DFT results

[HSE06@PBE] cubic K3Bi: calculated energy band gap = 0.79 eV
[GW (G₀W₀@PBE)] diamond (C), uniaxial strain ∥ [001]: +0.8%: calculated energy band gap = 5.37 eV; vs experiment: unstrained C (diamond, Fd-3m): band gap 5.47 eV (300 K)
[DFT-r2SCAN] inverse perovskite K3AuO, ε_biax = -1% in the (001) plane (remark: doubtful): electron effective mass = 0.38 m_0
[DFT-r2SCAN] Os (space group #194), +1.6% (0001) biaxial strain, out-of-plane dimension fixed: ρph(300 K) in the ab plane = 10.64 micro-ohm cm, phonon contribution to the c-axis resistivity at 300 K = 6.412 micro-ohm cm, λep = 0.482, 300 K electron mean free path = 7.183 nm; vs experiment: unstrained Os (P63/mmc): resistivity 8.1 μΩ cm (polycrystal, 273 K, handbook value), electron–phonon coupling constant 0.39 (by McMillan's formula); unstrained Os (hexagonal, P63/mmc): resistivity 9.5 μΩ cm (298 K)
[DFT-PBEsol] alpha-MgH2 (space group P42/mnm), -0.5% uniaxial strain along [110] (remark: doubtful): average transverse strain = 0.061 %
[PET-OMAD-S (machine-learned potential)] CaCN2 (space group #12): average volume per atom = 14.3 Å³ per atom; vs experiment: CaCN2 (R-3m): volume 14.54 Å³/atom (diffraction)
[DFT-PBEsol] Cu4I3Cl (space group P-43m): polycrystalline longitudinal sound velocity = 3.525 km s⁻¹, transverse elastic wave velocity in the polycrystal = 1.643 km s⁻¹, elastic-constant Debye temperature TD = 190.2 K
[DFT-PBEsol] KSnAs (space group #186) (remark: without LO-TO splitting): highest optical phonon frequency at Γ = 216 1/cm
[DFT-PBEsol] NbMo (space group #221): polycrystalline Poisson's ratio ν (Hill average) = 0.335, polycrystalline longitudinal sound velocity = 6.024 km s⁻¹, transverse elastic wave velocity in the polycrystal = 2.998 km s⁻¹, elastic-constant Debye temperature TD = 395.1 K; vs experiment: Nb0.5Mo0.5 (alloy, bcc, Im-3m): Debye temperature 380 K (calorimetric)
[PET-OMAD-S (machine-learned potential)] Be (space group #194): bulk modulus B = 120 GPa; vs experiment: bulk modulus 115 GPa (hcp, powder, 300 K, X-ray diffraction under compression)
[AM05] Ag3Sn (space group #221): mean density of states in a window of roughly ±0.2 eV centred on EF = 0.316 states/eV per atom, average Fermi velocity = 11.33 10⁵ m/s
[DFT-r2SCAN] TiNbCN (space group #160): resistivity ρ at 300 K = 22.9 micro-ohm cm
[DFT-PBEsol] CsCl-type LuHg: mean density of states in a window of roughly ±0.2 eV centred on EF = 0.704 states/eV per atom, average Fermi velocity = 5.125 10⁵ m/s, isotropic shear modulus μ (Hill approximation) = 33.32 GPa, VRH-averaged elastic modulus E = 88.00 GPa, c11 = 108.6 GPa, c12 = 68.39 GPa
[SCAN] wurtzite ZnO (space group #186): calculated energy band gap = 1.17 eV; vs experiment: band gap 3.2 eV (bulk)
[DFT-PBEsol] RuB2-type OsB2: unit-cell parameter a = 2.863 Å, lattice parameter b = 4.670 Å, unit-cell edge length c = 4.063 Å, ρ_calc = 12.95 g cm⁻³, average distance from each atom to its closest neighbor = 1.934 Å, d_min(Os–first shell) = 2.167 Å; vs experiment: a = 4.684, b = 2.871, c = 4.075 Å (on the paper's own axes), density 12.83 g/cm³ (orthorhombic, theoretical density from lattice)
[WC] GaAl2N3 (space group P3m1): calculated energy band gap = 2.94 eV; vs experiment: GaAl2N3 (alloy, P63mc): band gap 4.87 eV (film, optical transmittance and reflectance)
[HSE06@PBE] antifluorite Na2Se (space group Fm-3m), at 0.5 GPa: calculated energy band gap = 3.02 eV
[MACE-MPA-0 (machine-learned potential)] Pd (space group Fm-3m): bulk modulus B = 141 GPa; vs experiment: bulk modulus 187 GPa (fcc)
[PBE0] wurtzite InN (space group P63mc), +2.4% biaxial strain in the (0001) plane (remark: doubtful: the step to a band edge, which was taken from another method's bands, may not hold here): calculated direct gap Eg,dir = 1.254 eV; vs experiment: unstrained InN (P63mc): band gap 0.7 eV (approximate)
[DFT-PBEsol] Ta2Si (space group I4/mcm), at 4 GPa: mean density of states in a window of roughly ±0.2 eV centred on EF = 0.541 states/eV per atom, direction-averaged Drude plasma frequency = 3.396 eV, in-plane Drude plasma frequency = 3.102 eV, c-axis Drude plasma frequency = 3.918 eV, orientationally averaged ρλ figure of merit = 18.24 10⁻¹⁶ Ω m², resistivity–mean free path product in the basal plane = 19.86 10⁻¹⁶ Ω m²
[rev-vdW-DF2] RuAl (space group #194): average volume per atom = 14.1 Å³ per atom; vs experiment: RuAl (Pm-3m): volume 13.39 Å³/atom (diffraction)
[DFT-PBEsol] rock-salt ZrN (space group Fm-3m), at 2.5 GPa (remark: without LO-TO splitting): highest optical phonon frequency at Γ = 511 1/cm
[DFT-PBEsol] MgB2C2 (space group #164): ρ_calc = 3.164 g cm⁻³, average distance from each atom to its closest neighbor = 1.784 Å, unit-cell parameter a = 2.817 Å, unit-cell edge length c = 5.341 Å, mean distance d_avg of the 4 nearest atoms from the B site = 1.706 Å
[DFT-r2SCAN] hexagonal close-packed Sr (remark: without LO-TO splitting): highest optical phonon frequency at Γ = 92 1/cm